DFT results

## LuB12 (Fm-3m, cubic)
HISS results
V/N: 7.8 Å3/atom

## Pd6CoPtNi4 (Amm2)
HSE06 results
calculated band gap: 0.00 eV

## C9H7As3 (P-1, triclinic)
r2SCAN+D3(BJ) results
V/N: 13.8 Å3/atom

## In4AlPAs4 (Cm, monoclinic), ε_biax = +2% in the (001) plane, all other strains zero
HSE06 results
calculated lowest direct band-gap energy E_dir: 0.738 eV

## GeAsSe (Pnna, orthorhombic), uniaxial [100] strain of +4.5%
PET-MAD-S 1.6+D3(BJ) (machine-learned potential) results
ΔE vs. the undeformed cell: 8.091 meV per atom
uniaxial stress (+ tensile, − compressive): 2.330 GPa

## Sc2S2Se (R-3m, rhombohedral)
r2SCAN+D3(BJ) results
C13: 13.31 GPa
C33: 48.49 GPa
C44: 9.87 GPa
VRH Poisson's ratio: 0.264

## Rb3K2LiAs2 (R-3m), on the lattice of Rb3K2LiSb2
HSE06 results
C33: 12.40 GPa
C44: 3.24 GPa
VRH Poisson's ratio: 0.250
polycrystalline P-wave velocity: 2.279 km s⁻¹
S-wave velocity of the polycrystalline material: 1.316 km s⁻¹
θD^el: 127.1 K

## LiRu2P (Cmcm)
PBEsol+DMFT results
largest persistent d-electron local moment in the paramagnet: 0.080 μB
maximum equal-time d-shell moment: 1.463 μB
mass enhancement factor: 1.169

## ordered Mo0.5W0.5B2 (R-3m, rhombohedral), R-3m-type order, 14% pairs of dissimilar atoms
PBEsol results
V/N: 9.0 Å3/atom

## BaSr2CaS4 (Cmmm), -3% biaxial strain in the (001) plane
PBEsol+D3 results
harmonic average of the effective mass of holes over crystal directions: 0.468 m0
ΔE vs. the undeformed cell: 16.87 meV per atom
direction-averaged in-plane stress σip (positive for tension): -3.575 GPa

## Sc5PSe4 (I4/m), +1.6% uniaxial strain along [100]
LDA results
density of states within about 0.2 eV of the Fermi energy: 0.521 states/eV per atom

## C7H7N5O2S (P-1, triclinic), at 6 GPa
HSE06+D3(BJ) results
calculated band gap: 4.42 eV

## cubic double perovskite Sr2WCdO6 (Fm-3m, cubic)
r²SCAN results
V/N: 13.9 Å3/atom

## NaCa2Ga4 (Immm, orthorhombic), ε_biax = -2.25% in the (100) plane, all other strains zero
vdW-DF-cx results
calculated band gap: 0.00 eV

## alpha-SnS, -0.8% biaxial strain parallel to (001)
PBEsol results
remark: doubtful: it relaxed to a cell whose proportions differ from the given one's by over 8%
V/N: 23.4 Å3/atom
experiment: unstrained SnS (Pnma): volume 24.19 Å³/atom (diffraction)

## pyrochlore NaTaO3
HSE06@PBE results
calculated lowest direct band-gap energy E_dir: 4.627 eV
experiment: NaTaO3 (Pnma): optical gap 4.0 eV (at room temperature, from the onset of optical absorption)

## Cs2Li2NiPdSe4 (Pmm2)
PET-OMat-S (machine-learned potential) results
V/N: 30.6 Å3/atom

## MoWIr4Cd2 (P4/mmm)
PET-OMat-S (machine-learned potential) results
C44: 101.9 GPa
VRH Poisson's ratio: 0.299
polycrystalline P-wave velocity: 4.488 km s⁻¹
S-wave velocity of the polycrystalline material: 2.401 km s⁻¹
θD^el: 316.3 K

## PtPdNi2 (R-3m), no spin
N12 results
remark: doubtful: it includes the strain energy of another functional's geometry
energy with respect to the ferromagnetically initialized state: 39.07 meV per Ni atom

## Hf3Zr3VBi2 (P-62m)
LDA results
remark: doubtful: it includes the strain energy of another functional's geometry
enthalpy of formation: -0.25 eV/atom

## scrutinyite (PbO2), at 2 GPa
PBEsol results
V/N: 13.5 Å3/atom
experiment: PbO2 (Pbcn) at ambient pressure: volume 13.49 Å³/atom (diffraction)

## Ni2CoAuSe8 (C2/m, monoclinic)
PBEsol results
remark: doubtful: it relaxed to a cell whose proportions differ from the given one's by over 8%
enthalpy of formation: -0.24 eV/atom

## GaGeTe3 (P-31m, trigonal)
r²SCAN results
calculated lowest direct band-gap energy E_dir: 0.441 eV

## Au3Cu3P2S8 (P1, triclinic), in the Ag3Cu3P2S8 lattice
HSE06 results
calculated lowest direct band-gap energy E_dir: 2.405 eV